Computed values

1. NiCo6Ge in P-6m2: LDA bulk elastic modulus 252 GPa
2. V2Mn3CoPb2 in No. 160: r2SCAN bulk elastic modulus 199 GPa
3. ordered Sn0.5Ge0.5 in No. 51: PET-MAD-S 1.6 (machine-learned potential) bulk elastic modulus 49 GPa
4. Ba2Ni2Sn in C2/c: PBEsol bulk elastic modulus 51 GPa
5. In2GaBSb4 in No. 121: PBEsol bulk elastic modulus 54 GPa
6. TiRuO4 in C2/m: SevenNet-0 (machine-learned potential) bulk elastic modulus 157 GPa
7. NaIBr2 in No. 166: PET-OMat-S (machine-learned potential) bulk elastic modulus 11 GPa
8. Ca3PdGa3Ge2 in P-62m: PET-OMAD-S (machine-learned potential) bulk elastic modulus 65 GPa
9. Ni3Sb in No. 221: vdW-DF-cx bulk elastic modulus 193 GPa
10. GeBi2Sb2Se7 in P-3m1: LDA bulk elastic modulus 49 GPa
11. Rb2ScSbTe4 in No. 10: r2SCAN bulk elastic modulus 30 GPa
12. ordered Cs2Sr0.5Ca0.5MgBi2 in No. 40: SevenNet-0 (machine-learned potential) (remark: doubtful: it relaxed to a cell whose proportions differ from the given one's by over 8%) bulk elastic modulus 17 GPa
13. Ru in Fm-3m: r2SCAN bulk elastic modulus 334 GPa; vs measured: Ru (P63/mmc): bulk modulus 314 GPa (single crystal, 295 K)
14. C2N2Te4 in No. 14: PET-MAD-S 1.6+D3(BJ) (machine-learned potential) bulk elastic modulus 10 GPa
15. LaPt2Zn2 in No. 123: r2SCAN bulk elastic modulus 120 GPa
16. KNbS3 in No. 38: vdW-DF3-opt1 bulk elastic modulus 48 GPa
17. TiWO4 in C2/m: CHGNet 0.3.0 (machine-learned potential) bulk elastic modulus 125 GPa
18. Ru3CuZn4 in No. 63: PET-OMat-S (machine-learned potential) bulk elastic modulus 158 GPa
19. Hg4S3Se in P-4m2: PBEsol bulk elastic modulus 58 GPa
20. C26H12F6P2S4 in No. 2: rVV10 bulk elastic modulus 14 GPa
21. Na9PTe3 in No. 221: PET-OMat-S (machine-learned potential) bulk elastic modulus 21 GPa
22. V7Cr in No. 139: PBEsol bulk elastic modulus 206 GPa
23. Zn4C in No. 221: PET-OMAD-S (machine-learned potential) bulk elastic modulus 95 GPa
24. AgNCO in Cmcm: LDA bulk elastic modulus 37 GPa
25. CsCl-type BaO: AFQMC bulk elastic modulus 89 GPa; vs measured: BaO (NaCl type, Fm-3m): bulk modulus 69 GPa (mean cation polyhedral modulus, equals crystal's by symmetry)
26. ZnIn2 in No. 225: PET-OMat-S (machine-learned potential) bulk elastic modulus 37 GPa
27. MnNi5Pd2 in No. 139: PET-OMat-S (machine-learned potential) bulk elastic modulus 175 GPa
28. Pd: PBEsol (remark: doubtful: the differences between the cells may be largely numerical noise or rounding) bulk elastic modulus 205 GPa; vs measured: bulk modulus 180.8 GPa (300 K)
29. B1 CdO, fixed CaO cell: LDA bulk elastic modulus 124 GPa; vs measured: unstrained CdO (Fm-3m): bulk modulus 140 GPa
30. Nb2Mn in No. 164: PET-OMat-S (machine-learned potential) bulk elastic modulus 188 GPa
31. NbMoAgAl5 in No. 25: PBEsol bulk elastic modulus 141 GPa
32. Fe3Pt4Si in No. 139: r2SCAN bulk elastic modulus 218 GPa